Simulation summary

DFT (PBEsol) predicts that hexagonal MnO in P6₃mc, hexagonal (remark: not the ground state) has a min. optical phonon freq. at Γ (imag. as negative) of 56.32 cm⁻¹.

hybrid DFT (HSE06) predicts that EuP2O4I in P4/mmm (remark: without LO-TO splitting) has a top zone-centre optical mode of 546 cm⁻¹.

hybrid DFT (HSE06) predicts that hexagonal NbIrCo in P6₃/mmc, hexagonal has a single-crystal elastic constant C33 of 535.0 GPa, a single-crystal elastic constant C44 of 126.3 GPa, a ν_VRH of 0.295, a longitudinal wave speed c_L in a polycrystal of 5.915 km s⁻¹, a transverse acoustic velocity v_T in polycrystalline form of 3.192 km s⁻¹ and a θ_D from the mean sound velocity of 444.6 K.

vdW-DF3-opt2 gives tetragonal NaGaGeS₄ in I4̄, tetragonal a formation energy of -0.78 eV per atom.

r2SCAN+D3(BJ) predicts that monoclinic CaMgLuWO₆ in Cm, monoclinic has a density of states N(E) averaged over approximately E_F ± 0.2 eV of 0.445 states/eV per atom.

Experiment gives PtSn2 (Fm-3m) a volume of 22.19 Å³/atom (diffraction). MACE-MPA-0 (machine-learned potential) predicts that tetragonal PtSn₂ in I4/mcm, tetragonal has a mean atomic volume of 21.6 Å3/atom.

PET-OMAD-S (machine-learned potential) predicts that triclinic ordered Sc₂Te₂.₅S₀.₅ in P1̄, triclinic has a K_0 of 45 GPa.

DFT (PBEsol) predicts that monoclinic LiAg₂La₃O₆ in C2/m, monoclinic has a K_0 of 95 GPa.

DFT (r2SCAN) predicts that tetragonal ordered Mg₀.₇₅Cd₀.₂₅O in P4/mmm, tetragonal has a computed energy band gap of 1.97 eV.

DFT (r2SCAN) gives rhombohedral TiFeCo₃Au in R3m, rhombohedral (remark: doubtful) a mean atomic volume of 12.9 Å3/atom.

revTPSS predicts that L12 ZrAl₃ in Pm3̄m, cubic has a density of states N(E) averaged over approximately E_F ± 0.2 eV of 0.460 states/eV per atom and an average Fermi velocity of 7.141 10⁵ m/s.

hybrid DFT (HSE06) gives tetragonal Mg₅Ti₃ in I4/mmm, tetragonal a density of states N(E) averaged over approximately E_F ± 0.2 eV of 0.804 states/eV per atom.

DFT (PBEsol) gives tetragonal ZrTiGe in I4/mmm, tetragonal a mean atomic volume of 17.6 Å3/atom.

r2SCAN+D3(BJ) gives hexagonal NaLa₂C₃O₉F in P6̄m2, hexagonal a formation energy of -2.60 eV per atom.

Experiment gives Ag2ZnSiS4 (Pc) an optical gap of 3.28 eV (at an unstated temperature, by diffuse reflectance spectroscopy). DFT (r2SCAN) predicts that wurtz-stannite Ag₂ZnSiS₄ has a computed E_g^dir of 1.851 eV.

hybrid DFT (HSE06) gives rhombohedral Ba₂LaRuO₆ in R3̄, rhombohedral (+2% uniaxial strain parallel to [112̄0]) (remark: not the ground state) a computed energy band gap of 2.19 eV.

SCAN+rVV10 gives rhombohedral Mg₂BiN in R3̄m, rhombohedral a density of states N(E) averaged over approximately E_F ± 0.2 eV of 0.138 states/eV per atom.

PBEsol+DMFT gives tetragonal TiAuIn₂ in P4/mmm, tetragonal (-3.6% uniaxial strain parallel to [001]) a long-time d-shell moment in the paramagnet (maximum over sites) of 0.257 μ_B, a largest unscreened (instantaneous) d-shell local moment of 1.714 μ_B and a quasiparticle mass renormalization of 1.230.

DFT (r2SCAN) predicts that tetragonal CoPt₄Ni in P4/mmm, tetragonal (+1.5% uniaxial strain parallel to [100]) (remark: without LO-TO splitting) has a top zone-centre optical mode of 248 cm⁻¹.

GFN1-xTB (tight binding) predicts that monoclinic GaAl₃As₃Sb in Cm, monoclinic (remark: without LO-TO splitting) has a top zone-centre optical mode of 360 cm⁻¹.

PET-OMat-S (machine-learned potential) predicts that orthorhombic Zn₂CuAl in Cmmm, orthorhombic has a K_0 of 85 GPa.

DFT (PBEsol) predicts that HgO in P63mc (remark: without LO-TO splitting) has a top zone-centre optical mode of 283 cm⁻¹.

BEEF-vdW gives hexagonal Ti₃IrRhIn₃ in P6̄, hexagonal a mean atomic volume of 18.1 Å3/atom.

r2SCAN+rVV10 gives tetragonal Sc₄Ti₂MgZnN₂ in I4/mmm, tetragonal a computed energy band gap of 0.00 eV.

hybrid DFT (HSE06) gives orthorhombic MnPd₂PtO₆ in Cmmm, orthorhombic a mean atomic volume of 11.1 Å3/atom.

rVV10 gives InBiSe in P21/m (remark: without LO-TO splitting) a top zone-centre optical mode of 191 cm⁻¹.

hybrid DFT (HSE06) gives tetragonal BaAgZnGa₂ in I4̄m2, tetragonal a density of states N(E) averaged over approximately E_F ± 0.2 eV of 0.465 states/eV per atom, an isotropic shear modulus μ (Hill approximation) of 26.98 GPa, a polycrystalline Young's modulus (Hill) of 68.54 GPa, a single-crystal elastic constant C11 of 97.16 GPa, a single-crystal elastic constant C12 of 11.59 GPa and a single-crystal elastic constant C13 of 39.58 GPa.

mTASK predicts that monoclinic SrPb₂O₂Br₂ in C2/m, monoclinic (fixed SrPb₂O₂Cl₂ cell) has a computed energy band gap of 3.82 eV.

RPA@r2SCAN predicts that cubic TiPdNiAl in F4̄3m, cubic has a formation energy of -0.65 eV per atom.

MACE-MPA-0 (machine-learned potential) gives monoclinic Mo₃Si₄Ge₂ in C2, monoclinic a transverse acoustic velocity v_T in polycrystalline form of 4.409 km s⁻¹ and a θ_D from the mean sound velocity of 602.9 K.

r2SCAN+D3(BJ) gives Cs2TiCl6 in Fm-3m a mean electronic dielectric constant ε_∞ of 3.121, an isotropically averaged refractive index n(λ → ∞) of 1.766 and a birefringence Δn (n_e − n_o) of 0.000.

hybrid DFT (HSE06) predicts that cubic CaCu₂In in Fm3̄m, cubic has a density of states N(E) averaged over approximately E_F ± 0.2 eV of 0.392 states/eV per atom and an average Fermi velocity of 8.557 10⁵ m/s.